| Compound | Symmetry | Case | Method | Volume [Å³ per atom] | measured |
|---|---|---|---|---|---|
| fcc Ca | #225 | -1.5% equibiaxial strain in (001) | DFT (PBEsol) | 40.1 | unstrained Ca (Fm-3m): volume 43.63 Å³/atom (299 K, diffraction) |
| cubic Cs2AgBiBr6 | - | - | DFT-LDA | 33.3 | - |
| perovskite Ti3AlC | - | - | DFT (PBE) | 14.6 | - |
| Cs2LiBiCl6 | #225 | - | PET-OMat-S+D3(BJ) (machine-learned potential) | 29.5 | - |
| L12 ScAl3 | Pm-3m | at 2.5 GPa | DFT-LDA | 15.9 | - |
| AlB3P4 | #215 | - | WC | 13.7 | - |
| Ga | Cmce | -0.5% uniaxial strain along [100] | DFT (PBE) | 20.6 | unstrained Ga (Cmce): volume 19.59 Å³/atom (diffraction) |
| Ni3Sn-type Mg3Cd | - | - | r2SCAN meta-GGA | 21.3 | - |
| Li2PdGa | F-43m | - | LAK | 14.6 | - |
| B1 MgSe | - | - | PET-OMat-S (machine-learned potential) | 20.9 | - |
| B3N2Sb | #119 | - | PET-OMAD-S (machine-learned potential) | 9.6 | - |
| Ca3CdHg2 | #164 | - | DFT (PBEsol) | 26.1 | - |
| rutile SnO2 | - | +0.75% equibiaxial strain in (001) | PET-MAD-S 1.6 (machine-learned potential) | 12.2 | unstrained SnO2 (P42/mnm): volume 11.92 Å³/atom (diffraction) |
| bct Sn | #139 | - | DFT (PBE) | 27.7 | volume 29.51 Å³/atom (diffraction) |
| TaW7 | #229 | - | GFN1-xTB (tight binding) | 16.6 | - |
| Ga3NP2 | #156 | - | DFT-LDA | 16.6 | - |
| OsSe2 | Pa-3 | - | DFT (PBEsol) | 17.5 | volume 17.52 Å³/atom (diffraction) |
| Al | #225 | ε_[001] = -2%, uniaxial | PET-OMAD-S (machine-learned potential) | 16.1 | unstrained Al (Fm-3m): volume 16.41 Å³/atom (diffraction) |
| TiW2N3 | #187 | - | DFT (PBEsol) | 9.8 | - |
| TiW2 | P-3m1 | - | PET-OMat-S (machine-learned potential) | 16.1 | - |
| CsCl-type MgPd | - | - | DFT-LDA | 15.0 | volume 15.19 Å³/atom (diffraction) |
| graphite (C) | #194 | +1.2% equibiaxial strain in (0001) | rev-vdW-DF2 | 8.9 | unstrained C (P63/mmc): volume 8.82 Å³/atom (diffraction) |
| ZrNb2CN2 | I4/mmm | - | r2SCAN meta-GGA | 11.4 | - |
| Hf2Pd | #139 | - | DFT (PBE) | 19.6 | volume 19.48 Å³/atom (diffraction) |
| chalcopyrite CdGeAs2 | I-42d | - | DFT (PBE) | 26.3 | - |
| B2 RuAl | Pm-3m | -1.6% uniaxial strain along [110] | r2SCAN meta-GGA | 13.2 | unstrained RuAl (Pm-3m): volume 13.39 Å³/atom (diffraction) |
| cubic BAs | #216 | under an applied pressure of 7.5 GPa | PET-OMat-S (machine-learned potential) | 13.3 | BAs (F-43m) at ambient pressure: volume 13.63 Å³/atom (diffraction) |
| 2H-AlN | - | ε_[1-100] = +1.2%, uniaxial | r2SCAN meta-GGA | 10.4 | unstrained AlN (P63mc): volume 10.43 Å³/atom (diffraction) |
| zinc-blende BeSe | - | - | DFT (PBEsol) | 16.9 | - |
| C15 ZrMo2 | Fd-3m | at 2.5 GPa | vdW-DF-C09 | 17.7 | ZrMo2 (Fd-3m) at ambient pressure: volume 18.15 Å³/atom (diffraction) |
| Cu3Ga2 | #166 | - | MACE-MPA-0 (machine-learned potential) | 13.6 | - |
| rock-salt NbC | - | - | DFT (PBE) | 11.3 | volume 11.16 Å³/atom (diffraction) |